First-principles data

| crystal | symmetry | case | method | remark | result | lab value |
|---|---|---|---|---|---|---|
| Cu3Te4Cl4 | Cmce | - | r²SCAN+rVV10 | - | total magnetic moment per atom 0.0 μB/atom | - |
| Cu8Al2O7 | R-3m | no spin | r2SCAN meta-GGA | - | formation enthalpy -1.3 eV per atom | - |
| trigonal Al12Be2Na2Ni7O36Sc | P3, no. 143 | - | r2SCAN meta-GGA | - | shear modulus μ 122 GPa; Young's modulus E 305 GPa | - |
| rhombohedral S(10-11) surface | R-3, no. 148 | - | r²SCAN+D4 | - | surface energy per unit area 0.1 J/m^2 | - |
| KLi3S2 | P-3m1 | (01-11) surface | r2SCAN meta-GGA | may be polar | surface energy per unit area 0.7 J/m^2 | - |
| tetragonal BCuS2 | P-4m2, no. 115 | - | r2SCAN meta-GGA | - | shear modulus μ 67.7 GPa; Young's modulus E 171 GPa | - |
| low-temperature AsLi3O4 | - | - | r2SCAN meta-GGA | - | shear modulus μ 41 GPa; Young's modulus E 103 GPa | - |
| trigonal Mn3Na2O6Si | P-31m, no. 162 | - | r²SCAN+U | - | largest atom-resolved magnetic moment 3.84 μB; volume magnetization μ0M 0.00 T; min(E_non-FM) − EFM -256 meV per magnetic atom | - |
| hexagonal B2GaTi2(10-12) surface | P-6m2, no. 187 | - | r2SCAN meta-GGA | - | surface energy per unit area 2.5 J/m^2 | - |
| tetragonal ordered FeGa0.2Al0.8 | P4/mmm, no. 123 | - | r2SCAN meta-GGA | - | shear modulus μ 80 GPa; Young's modulus E 203 GPa | - |
| hexagonal Al2BeLiSb3 | P63, no. 173 | - | diffusion Monte Carlo on cohesion (with LDA's fixed nodes) | - | E_coh (DMC) 3.11 eV per atom | - |
| orthorhombic FeGaO3 | Pna21, no. 33 | - | r²SCAN+U | - | largest atom-resolved magnetic moment 3.88 μB; volume magnetization μ0M 0.00 T; min(E_non-FM) − EFM -163 meV per magnetic atom | ordered moment = 3.9 μB (for Fe, Fe1 site), saturation moment per atom = 0.09 μB (orthorhombic Pc2_1n, ceramic, 5 K, vibrating sample magnetometry) |